Calculated properties

formula & space group & system & experimental value & method & remark & calculated smallest direct gap [eV] \\
\hline
tetragonal potassium lanthanum titanium oxide KLaTi$_{2}$O$_{6}$ & I$\bar{4}$2m & - & - & PBE0 & - & 4.223 \\
In3GaN4 & Cm & (010) surface, 8.6 Å film & - & PBEsol & - & 0.557 \\
orthorhombic potassium sodium telluride KNaTe(0 0 1) surface & Pnma & 9.4 Å thick layer & - & PBE & - & 1.786 \\
HfTiS4 & P2/m & sheet, 2 layers & - & r²SCAN+D3(BJ) & - & 0.684 \\
triclinic BBeLiO$_{3}$(0 1 0) surface & P$\bar{1}$ & 4.0 Å thick layer & - & PBE & - & 4.526 \\
monoclinic GeO$_{3}$Pb & C2/m & - & - & PBEsol & - & 1.456 \\
Hg2Mg3S4Se & R3m & (11-20) surface, 8.2 Å film & - & HSE06 & - & 2.449 \\
cubic Ag$_{2}$O(1 1 1) surface & - & 8.3 Å thick layer & Ag2O (Pn-3m): band gap = 1.46 eV (p-type) & LDA & - & 0.470 \\
HfZrSe4 & C2/m & sheet, 2 layers & - & HSEsol & - & 0.923 \\
hexagonal magnesium cadmium selenide MgCdSe$_{2}$(10$\bar{1}$0) surface & P6$_{3}$mc & 3.7 Å thick layer & - & PBE & - & 2.200 \\
ScInN2 & P3m1 & (11-20) surface, 3.6 Å film & - & B3LYP+D3(BJ)-ATM & - & 2.917 \\
trigonal PtSeTe(11$\bar{2}$0) surface & P3m1 & 3.9 Å thick layer & - & PBE & - & 1.032 \\
rhombohedral lithium bismuth oxide LiBiO$_{3}$(11$\bar{2}$0) surface & R$\bar{3}$c & 10.8 Å thick layer & bulk LiBiO3 (Pccn): optical gap = 1.7 eV (diffuse reflectance) & LDA & doubtful: the gap is so narrow that the bands may be crossed or inverted & 0.035 \\
trigonal HgSSeZn(11$\bar{2}$0) surface & P3m1 & 8.1 Å thick layer & - & rSCAN & - & 1.664 \\
monoclinic Al$_2$GaInP$_4$ & Cm & (010) facet, d$_{slab}$ = 9.9 Å & - & PBE+D3(BJ) & - & 1.392 \\
Be2Cd3S4Te & I-4m2 & (100) surface, 7.7 Å film & - & PBE+D3(BJ) & - & 0.708 \\
orthorhombic magnesium tin oxide Mg$_{2}$SnO$_{4}$ & Pbam & - & - & HSE06 & - & 4.377 \\
hexagonal-diamond Ge(11$\bar{2}$0) surface & P6$_{3}$/mmc & d$_{slab}$ = 10.0 Å, hydrogen termination & - & rSCAN & - & 1.544 \\
hexagonal GeO$_{2}$(0001) surface & - & 7.6 Å thick layer & bulk GeO2 (hexagonal, quartz type, P3121): band gap = 6.6 eV & PBE & - & 2.573 \\
rhombohedral thallium oxide Tl$_{2}$O & R$\bar{3}$m & - & - & HSE06 & - & 1.159 \\
alpha-quartz O$_{2}$Si(0001) surface & - & 10.9 Å thick layer & bulk O2Si (P42/mnm): optical gap = 8.75 eV (single crystal, 290 K, optical absorption threshold) & PBEsol+D3 & - & 3.832 \\
monoclinic indium bromide InBr$_{3}$ & C2/m & ultrathin sheet, 2L & - & r²SCAN+D3(BJ) & - & 3.425 \\
rhombohedral BrMg$_{2}$P(11$\bar{2}$0) surface & R3m & 12.7 Å thick layer & - & PBE0@PBE & - & 2.414 \\
tetragonal silver technetium oxide AgTcO$_{4}$ & I4$_{1}$/a & - & - & HSE06 & - & 2.338 \\
trigonal cadmium magnesium telluride CdMgTe$_{2}$ & P3m1 & - & - & HSE06@PBE & - & 2.116 \\
Ga3InN4 & Cm & (010) surface, 8.3 Å film & Ga3InN4 (alloy, P63mc): band gap = 2.55 eV (film, 105 nm, 295 K, optical transmission) & r²SCAN & - & 1.351 \\
trigonal SSeW & P$\bar{3}$m1 & - & SSeW (alloy, P63/mmc): optical gap = 1.77 eV (1 layer, micro-photoluminescence peak) & LDA & - & 1.211 \\
trigonal Al$_{3}$As$_{2}$Sb(11$\bar{2}$0) surface & P3m1 & 8.3 Å thick layer & - & HSE06@PBE & - & 1.833 \\
3R-MoS$_{2}$ & - & ultrathin sheet, 4L & - & PBE & - & 1.536 \\
monoclinic BiF$_{2}$N$_{2}$Sb & C2/c & ultrathin sheet, 2L & - & B3LYP & - & 3.351 \\
orthorhombic calcium tin oxide Ca$_{2}$SnO$_{4}$(0 1 0) surface & Pbam & 9.7 Å thick layer & bulk Ca2SnO4 (Pbam): band gap = 5.05 eV & PBEsol & - & 2.782 \\
rhombohedral barium strontium oxide BaSrO$_{2}$(11$\bar{2}$0) surface & R$\bar{3}$m & 7.6 Å thick layer & - & HSE06@PBE & - & 3.083 \\